According to HSE06@PBE, monoclinic MoSeTe (Cm) ((100)-plane biaxial strain: -1.5%) has a calculated band gap of 1.19 eV. At the HSE06 hybrid DFT level, La3Ga5SnO14 (P321) (-3% biaxial strain in the (0001) plane) shows a calculated band gap of 5.31 eV. As measured, unstrained La3Ga5SnO14 (P321) has a band gap of 4.6 eV (UV-vis absorption edge).